Simulation summary

According to rigid-ion Morse (force field), trigonal Mg2SiO4 (P-3m1, no. 164) (under biaxial strain of -2.4% in the (0001) plane, other dimensions fixed) has an energy relative to the unstrained structure of 9.940 meV atom⁻¹ and an average in-plane normal stress (+ tensile, − compressive) of -6.593 GPa.
At the MACE-MPA-0 (machine-learned potential) level, orthorhombic MgCaSr2Cl8 (Cmmm, no. 65) shows a lowest Γ-point phonon frequency excluding acoustic modes (imaginary reported as negative) of 20.28 cm^-1.
At the HISS level, tetragonal InCd4Ba2Si3 (P-4m2, no. 115) shows an electronic DOS in a window of about ±0.2 eV centered on the Fermi energy of 0.238 states/eV per atom.
At the rMS-RPBEl level, orthorhombic PtNiPdSi2 (Pmc2_1, no. 26) (under biaxial strain of +2.4% in the (100) plane, other dimensions fixed) shows an electronic DOS in a window of about ±0.2 eV centered on the Fermi energy of 0.172 states/eV per atom.
At the SevenNet-0 (machine-learned potential) level, trigonal ordered ScSb0.5As0.25P0.25 (P-3m1, no. 164) (remark: without LO-TO splitting) shows a highest optical phonon frequency at Γ of 267 cm^-1.
According to WC, Rh2CoAs (I4/mmm) has a total magnetic moment per atom of 0.5 Bohr magnetons per atom.
According to DFT-r2SCAN, zircon VLuO4 ((001) in-plane biaxial strain of -1.5%) has a m_e* of 1.17 m_e.
At the DFT-r2SCAN level, orthorhombic TaCu2LiSeS3 (Ima2, no. 46) shows a V/N of 23 Å^3/atom.
At the PET-OMat-S (machine-learned potential) level, Mn8FeCoZn2 (I4/mmm) (remark: not the ground state) shows a G_VRH of 64.49 GPa, a Hill-averaged Young's modulus of 161.4 GPa, a stiffness matrix element C11 of 149.1 GPa, a stiffness matrix element C12 of 77.17 GPa, a stiffness matrix element C13 of 90.31 GPa and a stiffness matrix element C33 of 163.5 GPa.
At the vdW-DF-C09 level, tetragonal SnNiAu2 (P4/nmm, no. 129) shows a V/N of 17 Å^3/atom.
At the DFT-PBEsol level, tetragonal RhCr5 (P4/mmm, no. 123) (remark: doubtful) shows an electronic DOS in a window of about ±0.2 eV centered on the Fermi energy of 0.971 states/eV per atom, a spin polarization ratio near the Fermi energy of 11.83 %, a G_VRH of 108.7 GPa, a Hill-averaged Young's modulus of 279.6 GPa, a stiffness matrix element C11 of 373.2 GPa and a stiffness matrix element C12 of 67.93 GPa.
At the r2SCAN+D3(BJ) level, monoclinic C22H14N2O2S (C2/c, no. 15) ((100) in-plane biaxial strain of -0.8%) shows an energy relative to the unstrained structure of 0.076 meV atom⁻¹ and an average in-plane normal stress (+ tensile, − compressive) of -0.151 GPa.
According to HSE06+D3, monoclinic C28H16N2 (C2/c, no. 15) (at a pressure of 3 GPa) has a calculated energy gap of 2.0 eV.
At the SCAN level, rhombohedral CaSrCsO6Br (R3, no. 146) (remark: doubtful: it includes the strain energy of another functional's geometry) shows an E_f of -1.5 eV atom⁻¹.
At the r2SCAN+SOC level, tetragonal Ga12AuPtSr2 (I4/mmm, no. 139) ((100) in-plane biaxial strain of +1%) shows an electronic DOS in a window of about ±0.4 eV centered on the Fermi energy of 0.270 states/eV per atom.
At the DFT-HSE06 level, rhombohedral GaB4N3P2 (R3m, no. 160) shows a calculated minimum direct band gap of 1.743 eV.
At the MS-B86bl level, tetragonal Cu4Ti3 (I4/mmm, no. 139) shows a calculated energy gap of 0.0 eV.
At the DFT-r2SCAN level, rhombohedral RuFeCa3Se8 (R3m, no. 160) shows an electronic DOS in a window of about ±0.4 eV centered on the Fermi energy of 0.426 states/eV per atom, a spin polarization ratio near the Fermi energy of 8.03 % and a maximum spin magnetic moment on a single atom of 3.188 μ_B.
At the DFT-PBEsol level, tetragonal Pd7W (I4/mmm, no. 139) (at a pressure of 6 GPa) shows an electronic DOS in a window of about ±0.2 eV centered on the Fermi energy of 0.715 states/eV per atom.
According to DFT-HSE06, monoclinic Ga3AgPtPd3La2 (Cm, no. 8) ((001) in-plane biaxial strain of -3%) has a calculated energy gap of 0.0 eV.
According to MACE-MPA-0 (machine-learned potential), tetragonal ZnAg2SiTe4 (I-42m, no. 121) has a V/N of 31 Å^3/atom.
At the DFT-r2SCAN level, monoclinic WSnO5 (C2, no. 5) ([010] axis strained uniaxially by +2%) shows a maximum distance from W to its first-shell neighbors of 2.117 angstrom and a mean transverse normal strain of -0.558 %.
According to DFT-PBEsol, brookite TiO2 (Pbca, no. 61) has a V/N of 11 Å^3/atom. As measured, it has a volume of 10.72 Å³/atom (diffraction).
According to DFT (LDA), KRuF6 (R-3) has a V/N of 13 Å^3/atom.